DFT results

SevenNet-0 (machine-learned potential) run on B27 titanium monosilicide finished: volume per atom = 14.9 Å³/atom
PBEsol run on alpha-HGaO2 finished: volume per atom = 8.1 Å³/atom; vs experiment: volume 8.19 Å³/atom (diffraction)
PBE+D3 run on Cd3F2Br4 (space group I4/mmm) finished: volume per atom = 30.6 Å³/atom
rigid-ion Morse (force field) run on α-quartz silicon dioxide (space group P3_121) finished: volume per atom = 12.7 Å³/atom; vs experiment: volume 12.58 Å³/atom (diffraction)